DFT results

* SnSSe (space group Cm, #8): HSE06@PBE calculated band gap E<sub>g</sub> 1.36 eV [expt.: SnSSe (alloy, P-3m1): band gap = 1.59 eV (nanostructure, diffuse reflectance)]
* CoPdGeSi(001) slab (space group P2<sub>1</sub>, #4), slab thickness = 4.7 Å: PBEsol calculated band gap E<sub>g</sub> 0.00 eV
* B1 lead telluride(001) slab, slab thickness = 9.7 Å: HSE06@PBE calculated band gap E<sub>g</sub> 1.14 eV [expt.: bulk PbTe (rock-salt, Fm-3m): band gap = 0.3 eV]
* Ruddlesden-Popper barium orthostannate(001) slab, slab thickness = 6.6 Å: HSE06@PBE calculated band gap E<sub>g</sub> 3.83 eV
* ordered ZnS<sub>0.5</sub>Se<sub>0.5</sub>(11-20) slab (space group R3m, #160), slab thickness = 3.9 Å: LDA calculated band gap E<sub>g</sub> 3.09 eV
* Y<sub>2</sub>GaAlN<sub>4</sub>(010) slab (space group Cm, #8), slab thickness = 3.5 Å: HSE06@PBE calculated band gap E<sub>g</sub> 2.69 eV
* matlockite-type BaFI(100) slab (space group P4/nmm, #129), slab thickness = 13.8 Å: HSE06@PBE calculated band gap E<sub>g</sub> 4.58 eV
* rock-salt rubidium hydride: HSE06@PBE calculated band gap E<sub>g</sub> 3.88 eV [expt.: band gap = 4.91 eV (powder, optical transmission)]
* monoclinic GaAlO<sub>3</sub>(100) slab (space group C2/m, #12), slab thickness = 17.5 Å: PBEsol calculated band gap E<sub>g</sub> 3.14 eV [expt.: GaAlO3 (alloy, R-3c): band gap = 6.45 eV (film, XPS energy-loss onset)]
* SrH2, (111) film, about 10 Å thick, with Cl for the outermost H: r2SCAN calculated band gap E<sub>g</sub> 2.44 eV
* layered α-lithium aluminate(11-20) slab, slab thickness = 4.2 Å: HSE06@PBE calculated band gap E<sub>g</sub> 4.15 eV
* Mg<sub>3</sub>Au, (0001) slab, ~8 Å thick: PBEsol calculated band gap E<sub>g</sub> 0.00 eV